DFT results

We ran PBE on Cd4HgTe5 (Imm2) and found that its harmonic mean of the directional hole effective masses is 0.108 m0. We ran r2SCAN+rVV10 on an atomically thin sheet of As$_{2}$Se$_{3}$ (C2/m) (1 monolayer) and found that its calculated energy gap is 0.9 eV. As measured, bulk As2Se3 (amorphous) has an optical gap of 1.76 eV (298 K, Tauc gap). We ran r2SCAN on the rutile-type CaBr$_{2}$ (001) surface (d$_{slab}$ = 11.0 Å) and found that its ionization potential (IP) is 6.6 eV. When InGaO$_{3}$ (R$\bar{3}$) is calculated with PBE, the a-axis lattice constant is 5.293 Å, the c lattice constant is 14.27 Å, the mass density is 6.692 g/cm³, the average nearest-neighbour interatomic distance is 2.009 Å and the min. internuclear distance is 1.980 Å. We ran PBEsol on a neutral Ca vacancy in CaAg (Cmcm) (Ca-rich environment, 24 atoms per supercell) and found that its ΔE$_{f}$ is 2.5 eV. When Hf$_{3}$Zr$_{3}$C$_{2}$N$_{4}$ (Pm) is calculated with PBEsol, the E$_{form}$ is -1.7 eV atom⁻¹. When a Bi-for-Zn substitution (next to 4 S) in ordered ZnS$_{0.6}$Se$_{0.4}$ (I$\bar{4}$m2) (1 in every 25 substituted) is calculated with r2SCAN+D3(BJ)-ATM (remark: doubtful: it includes the strain energy of another functional's geometry), the substitution energy E$_{sub}$ is 3.6 eV. We ran PBE on 4H-SiC and found that its a-axis lattice constant is 3.094 Å, its c lattice constant is 10.13 Å, its mass density is 3.171 g/cm³, its average nearest-neighbour interatomic distance is 1.894 Å and its shortest distance between non-H atoms is 1.893 Å. Experimentally, it has a = 3.073, c = 10.05 Å (4H) and a density of 3.16 g/cm³ (4H). When an As-for-Ge substitution in ordered Ge$_{0.125}$Si$_{0.875}$ (R3m) (+1% (0001) biaxial strain ({111} of the parent cubic lattice), 1 out of 4 replaced) is calculated with MACE-MPA-0 (machine-learned potential), the substitution energy E$_{sub}$ is 0.1 eV. When a neutral Si vacancy in Ba$_{3}$Al$_{2}$Si$_{2}$ (Immm) (cell size N$_{atoms}$ = 35) is calculated with PBEsol, the near-Fermi-level density of states (DOS, window half-width ≈ 0.4 eV) is 0.613 states/eV per atom. When β-TaNO (P2$_{1}$/c) is calculated with PBE, the V/N is 11 Å³/atom. Experiment gives it a volume of 10.66 Å³/atom (diffraction). When the ZrTa$_{2}$Si$_{6}$ (001) surface (C222) (d$_{slab}$ = 20.1 Å) is calculated with PBE, the workfunction is 4.1 eV. When the ordered Sn$_{0.25}$Ge$_{0.75}$ (10$\bar{1}$0) surface (P$\bar{3}$m1) (d$_{slab}$ = 14.4 Å, hydrogen termination) is calculated with PBE0+D3(BJ)-ATM, the conduction band minimum below the vacuum level is 3.4 eV. When a Mo-for-W substitution in K$_{2}$WO$_{4}$ (P$\bar{1}$) (1 in every 4 substituted) is calculated with PBE, the calculated largest eigenvalue gap in the neighborhood of the Fermi level is 4.462 eV and the calculated electronic gap between occupied and empty levels is 4.462 eV. When cubic Na$_{3}$Bi is calculated with PBEsol, the V/N is 27 Å³/atom. We ran HSE06 on ScSnGeSbSe$_{5}$ (P3m1) and found that its calculated energy gap is 0.9 eV. When SnPb$_{2}$HgSeTe$_{3}$ (Pm) is calculated with PBEsol, the mixing enthalpy with respect to Amm2 Pb$_{3}$HgSeTe$_{3}$ and Amm2 Sn$_{3}$HgSeTe$_{3}$ is -0.040 meV/atom. When the zincblende GaBi (110) surface (d$_{slab}$ = 13.4 Å) is calculated with PBEsol (remark: doubtful), the near-Fermi-level density of states (DOS, window half-width ≈ 0.2 eV) is 0.052 states/eV per atom. We ran PBE on the InGaZnO$_{4}$ (11$\bar{2}$0) surface (R3m) (d$_{slab}$ = 8.4 Å) and found that its average nearest-neighbour interatomic distance is 1.967 Å, its film thickness (nucleus to nucleus) is 6.922 Å and its min. internuclear distance is 1.868 Å. When the (11$\bar{2}$0) surface plane of silver subfluoride (Ag$_{2}$F) (P$\bar{3}$m1) (d$_{slab}$ = 7.4 Å) is calculated with r2SCAN+D3(BJ), the near-Fermi-level density of states (DOS, window half-width ≈ 0.2 eV) is 0.135 states/eV per atom. When L21 Co$_{2}$FeSi is calculated with PBE, the net magnetic moment μ is 1.3 μ_B/atom. Experiment gives it a saturation moment per atom of 1.492 μB (L2_1 Heusler, 5 K, SQUID magnetometry). We ran PBEsol on ordered CaBr$_{1.5}$Cl$_{0.5}$ (Pm) and found that its static relative permittivity is 7. When an atomically thin sheet of WSSe (P$\bar{3}$m1) (layer count 2) is calculated with optB88-vdW (remark: doubtful), the ionization potential (IP) is 4.5 eV. We ran TPSS on the ordered PbSe$_{0.5}$Te$_{0.5}$ (11$\bar{2}$0) surface (R$\bar{3}$m) (d$_{slab}$ = 9.0 Å) and found that its conduction band minimum below the vacuum level is 3.7 eV. When La$_{4}$HfTi$_{3}$O$_{14}$ (R$\bar{3}$m) is calculated with MACE-MPA-0 (machine-learned potential), the shear sound speed (polycrystalline) is 3.684 km s⁻¹ and the Debye temperature from elastic constants is 515.7 K. When a (110)-cut slab of AlAs (~10 Å thick) is calculated with PBE0@PBE, the conduction band minimum below the vacuum level is 4.0 eV. When Cu$_{4}$Al$_{3}$ (C2/m) is calculated with PBEsol, the min. internuclear distance is 2.496 Å. We ran r2SCAN on a H-for-O substitution in OsO$_{3}$ (Pm$\bar{3}$m) (1 in every 24 substituted) (remark: doubtful) and found that its substitution energy E$_{sub}$ is 2.6 eV. When L12 TiZn$_{3}$ (Pm$\bar{3}$m) is calculated with LDA (VWN), the near-Fermi-level density of states (DOS, window half-width ≈ 0.2 eV) is 0.778 states/eV per atom and the average Fermi velocity is 3.555 10⁵ m/s. When an atomically thin sheet of InAlS$_{3}$ (Cm) (layer count 2) is calculated with PBEsol+D3(BJ) (remark: doubtful), the conduction band minimum below the vacuum level is 5.4 eV. When HfTi2N3 (P2/m) is calculated with PBEsol, the near-Fermi-level density of states (DOS, window half-width ≈ 0.4 eV) is 0.408 states/eV per atom. We ran PBEsol on the TaVN (100) surface (P4/nmm) (d$_{slab}$ = 6.1 Å) and found that its average nearest-neighbour interatomic distance is 2.035 Å, its film thickness (nucleus to nucleus) is 4.580 Å and its min. internuclear distance is 1.934 Å.